Calculated properties

According to PET-OMat-S (machine-learned potential), rutile-type palladium(II) fluoride has a volume of 14.4 Å^3/atom. Experimentally, PdF2 (P42/mnm) has a volume of 13.87 Å³/atom (diffraction).
According to rigid-ion Morse (force field), SnGe2SiO8 (space group #35) has a lowest Γ-point phonon frequency excluding acoustic modes (imaginary reported as negative) of 132.9 cm-1.
According to rSCAN, NiAs-type BiPt has a volume of 23.1 Å^3/atom. In the lab, it shows a volume of 22.13 Å³/atom (diffraction).
At the r²SCAN level, titanium tantalum tungsten nitride (TiTaW2N4) (space group #156) (1.5 GPa) shows a density of states within about 0.2 eV of the Fermi energy of 0.474 states/eV per atom.
According to r²SCAN, gamma′-Ni3Ga has a density of states within about 0.2 eV of the Fermi energy of 0.597 states/eV per atom, a Fermi velocity averaged over the Fermi surface of 3.074 10⁵ m/s, a spin polarisation near the Fermi level of -61.56 % and a max. atomic spin moment ms of 0.349 Bohr magnetons.
According to LDA, scandium gallium aluminum selenide (Sc2GaAlSe6) (space group #8) has a volume of 22.1 Å^3/atom.
At the MACE-MPA-0+D3(BJ) (machine-learned potential) level, Mo4SSeTe6 (space group #6) ([010] axis strained uniaxially by -0.5%) shows a strain energy of 0.174 meV atom⁻¹ and a tension-positive uniaxial stress of -0.484 GPa.
At the PBE+D3 level, face-centered cubic gold shows a bulk modulus K of 159 GPa. In the lab, it shows a bulk modulus of 166 GPa (fcc).
According to PBE, La4O4SSe (space group #10) (biaxial ε∥ = +3.6%, (001) plane) has an electron effective mass m* of 1.07 mₑ.
According to PBE, Hf4CN3 (space group #12) (initialized in form 1 of C2/m) has a formation energy per atom of -1.72 eV/atom.
At the PBE level, vanadium iridium silver boride (VIr5Ag2B2) (space group #127) shows a formation energy per atom of 0.00 eV/atom.
According to PBE+D3(BJ), CuHP2O6 (space group R32) (remark: doubtful) has a density of states within about 0.2 eV of the Fermi energy of 0.104 states/eV per atom.
According to HSE06, rubidium sodium oxide (RbNaO) (space group #129) has a computed band gap of 2.03 eV.
According to PBE, ideal β-cristobalite silica (biaxial ε∥ = -2%, (110) plane) has a computed band gap of 5.34 eV. Experiment gives unstrained SiO2 (phase not stated) a band gap of 9.0 eV (indirect).
At the PBEsol level, a sheet of Ge2NBr shows a VBM depth below vacuum of 5.10 eV.
At the PBE level, ruthenium cobalt nickel silicide (Ru2CoNiSi8) (space group #160) (8 GPa) shows a volume strain εV of -4.332 %.
According to PBEsol, NaLiS2 (space group P63/mmc) (+1.6% uniaxial strain along [1-100]) has a mean transverse normal strain of -0.441 %.
According to PBEsol, lithium gadolinium selenide (LiGdSe2) (space group #166) has a max. atomic spin moment ms of 6.901 Bohr magnetons.
According to PBE+D3(BJ), CdHgBr4 (space group C2/m) has a density of 5.928 g/cm³, a mean nearest-neighbour (NN) spacing of 2.808 Å, a lattice parameter a of 12.77 Å, a unit cell dimension b of 4.034 Å, a lattice constant c of 6.997 Å and a β (conventional cell) of 100.4 deg.
At the r²SCAN level, titanium chromium phosphide (TiCrP) (space group #189) (10 GPa) shows a volume strain εV of -4.123 %.
According to PW91, magnesium cobalt oxide (MgCoO2) (space group #166) (8 GPa) has a total magnetic moment per atom of 0.75 μ_B/atom.
According to HSE06, alpha-lithium aluminum oxide (space group #166) (biaxial ε∥ = -2.4%, (0001) plane) has a computed band gap of 8.91 eV.
At the r²SCAN level, a sheet of CaH2O2 (keeping the CdH2O2 lattice) shows a harmonic average of the effective mass of holes over crystal directions of 1.317 mₑ.
At the PBEsol level, MnNbSi2 (space group P21) shows a volume of 13.6 Å^3/atom.